| compound | space group | case | functional | remark | result | experiment |
|---|---|---|---|---|---|---|
| CoRh2Au | I-4m2 | - | DFT-PBEsol | - | elastic constant C12 198.6 GPa; elastic constant C13 174.8 GPa; elastic constant C33 307.7 GPa; elastic constant C44 128.5 GPa; largest spin moment on one atom 1.882 μB; Poisson's ratio (Hill average) 0.313 | - |
| A15 Mo3Ir | - | at 5 gigapascals | AM05 | - | density of states within about 0.2 eV of the Fermi level 1.071 states/eV per atom | - |
| cubic TaCo2Ga | No. 225 | - | DFT-PBEsol | - | volume 13 Å³/atom | volume = 12.99 Å³/atom (diffraction) |
| monoclinic WSeTe | No. 8 | - | DFT-HSE06 | - | calculated band gap 1.1 eV | - |
| cubic ZrNi2 | No. 227 | - | DFT-PBEsol | doubtful: two programs disagree under PBEsol | resistivity times mean free path, ρλ (mean over directions) 9.139 10⁻¹⁶ Ω m² | - |
| monoclinic Cu2HgSnSe2Te2 | No. 5 | - | PET-OMAD-S (machine-learned potential) | - | bulk modulus 53 GPa | - |
| beta-Al2TiO5 | Cmcm | -2% uniaxial strain along [001] | DFT-r2SCAN | - | longest distance from Ti to its first shell of neighbours 2.108 Å; mean transverse strain 0.514 % | - |
| tetragonal ScRuCo2C | No. 123 | +2% (001) biaxial strain | DFT-r2SCAN | - | strain normal to the (001) plane -0.787 % | - |
| tetragonal MoAlC | No. 129 | - | DFT-PBEsol | - | lowest optical phonon at the zone centre (negative if imaginary) 56.75 cm⁻¹ | - |
| D022 VPt3 | - | +1% (100) biaxial strain | DFT-PBEsol | - | net moment 0.1 μB/atom | unstrained VPt3 (I4/mmm): saturation moment per atom = 0.025 μB (4.2 K, high-field magnetization to 150 kOe) |
| monoclinic SnPbSi2CGe3 | No. 8 | - | HISS | - | density of states within about 0.4 eV of the Fermi level 0.040 states/eV per atom; energy of mixing from Sn2Si2CGe3 and Pb2Si2CGe3 in the Cm structure 16.73 meV/atom | - |
| GaSb | - | - | MACE-MPA-0 (machine-learned potential) | - | volume 30 Å³/atom | - |